| Crystal | Space group | Case | Functional | Remark | Result | expt. |
|---|---|---|---|---|---|---|
| Pd2TeSeS2 | - | sheet, +2% biaxial strain in its plane | DFT (PBE) | doubtful | conduction band minimum below the vacuum level 4.35 eV | - |
| TaSiGe | F222 | - | DFT (PBE) | - | atomic volume 15.6 Å³ per atom | - |
| Mg2Cl3Br | P3m1 | - | PBE+D4 | - | orientationally averaged effective hole mass (harmonic average) 0.871 m_e | - |
| NiMoSi₄ | R3̄m, rhombohedral | at 2 gigapascals | DFT (PBEsol) | - | calculated Eg 0.00 eV | - |
| AlCoNi₂ | P3m1, trigonal | at 2.5 gigapascals | DFT (PBEsol) | - | atomic volume 11.0 Å³ per atom | - |
| BN | F4̄3m, cubic | - | DFT (PBEsol) | - | calculated direct band gap 8.813 eV | BN (hexagonal (layered), P63/mmc): smallest direct gap 6.42 eV (film, 300 K, photocurrent excitation spectroscopy) |
| CuSrO₂ | Cmcm, orthorhombic | -0.5% equibiaxial strain in (001) | DFT (PBE) | - | maximum distance from O to its first-shell neighbors 2.003 Å | - |
| 24R-SiC | R3m | +1.2% biaxial strain in the (0001) plane | Tersoff (force field) | - | atomic volume 10.0 Å³ per atom | unstrained SiC (24-layer polytype, R3m): volume 10.37 Å³/atom (diffraction) |
| Hg₄Te₂SeS | Cm, monoclinic | - | PET-OMAD-S (machine-learned potential) | - | ΔEf -0.05 eV per atom | - |
| Pt₂GeSi | Pmc2₁, orthorhombic | (001) in-plane biaxial strain of +3%, no out-of-plane cell relaxation | r2SCAN meta-GGA | - | density of states within about 0.2 eV of the Fermi energy 0.257 states/eV per atom; strain energy 29.88 meV per atom; mean in-plane stress σ∥ (positive = tensile) 9.318 GPa | - |
| L12 PtCo₃ | - | at 5 gigapascals | DFT (PBEsol) | - | atomic volume 11.5 Å³ per atom | - |
| In₃PSb₂ | I4/mmm, tetragonal | - | DFT (PBE) | - | atomic volume 26.6 Å³ per atom | - |
| ScGe2SbTe5 | P3m1 | +0.5% uniaxial strain along [1-100] | rev-vdW-DF2 | - | atomic volume 29.2 Å³ per atom | - |
| Ga₂Ni₂In₂O₉ | Pbam, orthorhombic | - | r2SCAN meta-GGA | - | magnetic moment 0.13 μ_B/atom | - |
| W2MoTaN4 | P3m1 | - | WC | - | density of states within about 0.2 eV of the Fermi energy 0.325 states/eV per atom | - |
| Al₂GaB₃N₆ | P3m1, trigonal | shear strain of +3% between the [112̄0] and [11̄00] directions | mBJ | - | average electron effective mass 0.69 m_e | - |
| CoNi6Cu | P4/mmm | +1.6% uniaxial strain along [001] | DFT (PBEsol) | - | a-axis lattice constant 3.455 Å; c 7.059 Å; mass per unit volume 9.356 g/cm^3; average nearest-neighbour interatomic distance 2.443 Å; shortest Cu–X distance (X in the first shell) 2.443 Å; maximum distance from Cu to its first-shell neighbors 2.491 Å | - |
| ZrGeO4 | I-4m2 | at 8 GPa | DFT (PBEsol) | - | a-axis lattice constant 3.771 Å; c 10.09 Å; mass per unit volume 5.272 g/cm^3; average nearest-neighbour interatomic distance 1.905 Å; shortest O–X distance (X in the first shell) 1.866 Å; maximum distance from O to its first-shell neighbors 2.414 Å | - |
| Si₂GeO₆ | C2, monoclinic | - | CHGNet 0.3.0 (machine-learned potential) | - | atomic volume 13.8 Å³ per atom | - |
| SnSi7C8 | R3m | +1% biaxial strain in the (0001) plane | DFT (PBE) | - | orientationally averaged effective hole mass (harmonic average) 0.626 m_e; strain energy 3.464 meV per atom; mean in-plane stress σ∥ (positive = tensile) 4.954 GPa | - |
| rutile ZnF₂ | P4₂/mnm, tetragonal | - | PBE+U | - | atomic volume 11.9 Å³ per atom | volume 11.56 Å³/atom (293 K, diffraction) |
| Ti₂AlCuO₆ | R3, rhombohedral | (0001) in-plane biaxial strain of +2.4%, no out-of-plane cell relaxation | DFT (PBEsol) | doubtful | ⟨ε∞⟩ 8.731; directionally averaged long-wavelength refractive index 2.955 | - |
| Ga₂Te₂ClI | - | 2D form | PW91 | doubtful: the k-points may have missed a band edge, or a crossing of bands | average electron effective mass 0.41 m_e | - |
| CrTiC₂ | P4/mmm, tetragonal | lattice fixed to that of TiNbC₂ | DFT (PBEsol) | - | calculated Eg 0.00 eV | - |
| CoNi2Si6 | Immm | - | GFN1-xTB (tight binding) | - | atomic volume 14.4 Å³ per atom | - |
| Hg₂SeTe | R3m, rhombohedral | - | SevenNet-l3i5 (machine-learned potential) | - | lowest Γ-point phonon frequency excluding acoustic modes (imaginary reported as negative) 19.81 cm-1 | - |
| Sn₂GeSeTe₂ | P3̄m1, trigonal | - | DFT (PBE) | - | a-axis lattice constant 4.353 Å; c 10.68 Å; mass per unit volume 6.102 g/cm^3; average nearest-neighbour interatomic distance 3.032 Å | - |
| Zr₂TaC₂Si | P3m1, trigonal | - | rev-vdW-DF2 | - | density of states within about 0.4 eV of the Fermi energy 0.329 states/eV per atom | - |
| SnSiC₂ | P4̄m2, tetragonal | -1% equibiaxial strain in (100) | GW (G0W0@PBE) | - | calculated direct band gap 2.628 eV | - |
| Rb₂KCs₃Cl₃Br₃ | Cmm2, orthorhombic | - | HSE06@PBE | - | calculated Eg 5.35 eV | - |
| AlZnPdSc | F4̄3m, cubic | - | MACE-MPA-0 (machine-learned potential) | - | ΔEf -0.66 eV per atom | - |
| SnNaN | P6₃mc, hexagonal | -2% [0001] uniaxial strain | revPBE | - | calculated direct band gap 1.185 eV | - |